Computed values

lithium gold germanide (Li₂AuGe) (space group F-43m, #216)
functional: r²SCAN
cell length a: 6.178 Å
mass per unit volume: 7.984 g/cm³
average nearest-neighbor distance: 2.675 Å
experiment: a = 6.17 Å (diffraction)

Ti2WC2 (space group R3m)
functional: GGA-PBEsol
average volume per atom: 11.4 Å³/atom

La-Al compound La₅Al (space group Cmmm, #65)
functional: GGA-PBEsol
wavenumber of the lowest-lying optical phonon at the Brillouin zone centre (negative if imaginary): 36.04 cm⁻¹

In5Ni (space group P4/mmm)
functional: r²SCAN
remark: doubtful
average nearest-neighbor distance: 2.924 Å

H₄La₄S₂SeTe (space group C2/m, #12), (010) in-plane biaxial strain of +1.5%
functional: r²SCAN
ΔE vs. the undeformed cell: 4.112 meV per atom
mean in-plane stress σ_∥ (positive = tensile): 2.168 GPa

B5AlAs2Sb4 (space group P3m1)
functional: MACE-MPA-0 (machine-learned potential)
remark: doubtful: the cell is unstable against strain in DFT
elastic stiffness c44: 35.53 GPa
Poisson's ratio (Voigt–Reuss–Hill average): 0.330
Vickers hardness predicted by an empirical model: 6.019 GPa
longitudinal sound speed in the polycrystalline material: 5.374 km/s
speed of sound (shear waves, polycrystal): 2.708 km/s
Θ_D (elastic): 343.2 K

Mg2PbSnS4 (space group P2/m)
functional: r²SCAN
wavenumber of the lowest-lying optical phonon at the Brillouin zone centre (negative if imaginary): 29.51 cm⁻¹

Ru-Pd-Zn-Ga compound RuPdZnGa (space group F-43m, #216)
functional: mBEEF
average volume per atom: 13.5 Å³/atom

Mg-Cu-Al compound MgCuAl (space group P-62m, #189)
functional: optB86b-vdW
E_f: -0.15 eV atom⁻¹

Zr-Mo-Au compound Zr₂MoAu (space group Fm-3m, #225)
functional: EAM (force field)
average volume per atom: 20.4 Å³/atom

CaCd5As4 (space group P-3m1), on the lattice of CaMg5As4
functional: HSE
remark: doubtful
theoretical energy gap: 0.27 eV

silver tin gallium fluoride (AgSnGaF₆) (space group P3, #143), (0001) in-plane biaxial strain of -3%
functional: BEEF-vdW
ΔE vs. the undeformed cell: 8.072 meV per atom
mean in-plane stress σ_∥ (positive = tensile): -2.480 GPa

CdPbSTe (space group R3m, #160)
functional: AFQMC
energy of cohesion: 2.860 eV atom⁻¹

L12 Mn3Ge (space group Pm-3m), +2.4% uniaxial strain along [001], other dimensions held
functional: r²SCAN
remark: without LO-TO splitting
ω_max(Γ): 256 cm⁻¹

BiSeCl (space group P63mc)
functional: r2SCAN+D3(BJ)
cell length a: 4.100 Å
length of lattice vector c: 12.28 Å
mass per unit volume: 6.009 g/cm³
average nearest-neighbor distance: 2.866 Å
average nearest-neighbor distance around Bi (CN = 6): 2.883 Å

Cs₄FH₃ (space group I4/mmm, #139)
functional: DD-r2SCANH+SOC
theoretical E_g^dir: 4.939 eV